Calculated properties

Ir4CrV3Hf8 in Pm-3m, No. 221 | PET-OMat-S (machine-learned potential) | bulk modulus: 171 GPa
Cu7Ni5 in P3m1, No. 156 | EAM (force field) | bulk modulus: 154 GPa
CdZnSn4Pb2Te8 in Fmmm, No. 69 | PET-MAD-S 1.6 (machine-learned potential) | bulk modulus: 39 GPa
Mg4Y3Sr in P4/mmm, No. 123 | PET-OMat-S (machine-learned potential) | bulk modulus: 35 GPa
Ta5Zr3N6 in C2/m, No. 12, using the Ta5Nb3N6 cell parameters | r²SCAN | bulk modulus: 350 GPa
V4C2SnGe in P-6m2, No. 187 | MACE-MPA-0 (machine-learned potential) | bulk modulus: 161 GPa
ScIrCoB2 in I-4m2 | r²SCAN | bulk modulus: 206 GPa
ZnPd5Zr in P4/mmm, No. 123 | MACE-MPA-0 (machine-learned potential) | bulk modulus: 137 GPa
Ga2CuIr2CrTi2 in P-4m2, No. 115 | SevenNet-l3i5 (machine-learned potential) | bulk modulus: 189 GPa
SnBeNa2P2 in P3m1, No. 156, using the Na2BeGeP2 cell parameters | GGA-PBEsol | bulk modulus: 58 GPa
Mg2Co3Ti2 in R3m, No. 160 | SevenNet-l3i5 (machine-learned potential) | bulk modulus: 99 GPa
PtFeBa2O6 in Fm-3m, No. 225 | SevenNet-0 (machine-learned potential) | bulk modulus: 146 GPa
Mg2Zn3Se3Te2 in Cm | PET-OMAD-S+D3(BJ) (machine-learned potential) | bulk modulus: 54 GPa
MgSiN2 in Cm, on the lattice of MgGeN2 | SevenNet-l3i5+D3(BJ) (machine-learned potential) | bulk modulus: 114 GPa; vs measured: unstrained MgSiN2 (Pna21): bulk modulus = 184 GPa (powder)
Ga5NiLu in P4/mmm, No. 123 | SevenNet-0 (machine-learned potential) | bulk modulus: 72 GPa
VRu2O6 in P4_2/mnm, No. 136, using the Ta2VO6 cell parameters | r²SCAN | bulk modulus: 119 GPa
chromium disilicide in P4/mmm, No. 123 | r²SCAN (remark: not the ground state) | bulk modulus: 161 GPa; vs measured: CrSi2 (P6222): bulk modulus = 172 GPa (single crystal)
Sc2SbSe in R-3m, No. 166 | MACE-MPA-0 (machine-learned potential) | bulk modulus: 65 GPa
body-centered tetragonal tin in I4/mmm, No. 139 | r²SCAN | bulk modulus: 51 GPa; vs measured: bulk modulus = 56.65 GPa (body-centered tetragonal, high-pressure phase, extrapolated to zero pressure, diamond anvil XRD)
PtAl in R-3m, on the lattice of PtCu | r²SCAN | bulk modulus: 280 GPa
RhAuO2 in P6_3/mmc, No. 194 | GGA-PBEsol | bulk modulus: 187 GPa
PtSnS4 in P-4m2, No. 115 | PET-OMat-S (machine-learned potential) | bulk modulus: 44 GPa
InAu2O4 in I4_1/a, No. 88 | MACE-MPA-0 (machine-learned potential) | bulk modulus: 119 GPa
VTa2N3 in P-6, No. 174 | PET-OMat-S (machine-learned potential) | bulk modulus: 281 GPa
Ag3NiPt2 in C2/m, No. 12, using the Pt2NiCu3 cell parameters | r²SCAN | bulk modulus: 418 GPa
CoVSi in R-3m, No. 166 | GGA-PBEsol | bulk modulus: 194 GPa
Hf2CrIr2CuGa2 in P-4m2 | MACE-MPA-0 (machine-learned potential) | bulk modulus: 180 GPa
Au3ScO6 in P-1, No. 2 | r²SCAN | bulk modulus: 117 GPa
Mn6ZnGe in P-6m2 | r²SCAN | bulk modulus: 67 GPa
NiCoFe5 in Cm, No. 8 | PET-OMat-S (machine-learned potential) | bulk modulus: 166 GPa
SnZn2SiP4 in I-4, No. 82 | LDA | bulk modulus: 89 GPa
NaAuS in Cmcm, No. 63 | GGA-PBEsol | bulk modulus: 22 GPa